Crystal; Space group; System; Method; V/N [Å³/atom]; measured
Cd3PSb; Cmme; -; PET-OMAD-S (machine-learned potential); 25.7; -
RbNbF3; Pm-3m; at 12 GPa; PBEsol; 14.3; -
BaAu5; P6/mmm; -; PBE; 22.8; volume = 21.23 Å³/atom (diffraction)
TiVO4; P21/m; -2% uniaxial strain along [010]; PBEsol; 15.7; -
TaVCN; P31m; +1.5% uniaxial strain along [11-20]; r2SCAN; 10.2; -
SnSi2; P3m1; -; PET-OMat-S (machine-learned potential); 25.2; -
AgGaSeTe; P3m1; -1.6% uniaxial strain along [0001]; PET-OMat-S (machine-learned potential); 23.3; -
Sc6In2CN; Fm-3m; -; PET-OMat-S (machine-learned potential); 18.4; -
6H-CdI2; P-3m1; -; LDA; 32.2; CdI2 (P3m1): volume = 35.48 Å³/atom (diffraction)
BiRu2AsO6; R3; at 12 GPa; PBEsol; 10.7; -
Cd2SSe; Pmc21; -; r2SCAN; 27.2; -
GeSiO4; Cmmm; -3% biaxial strain in the (001) plane; WC; 8.3; -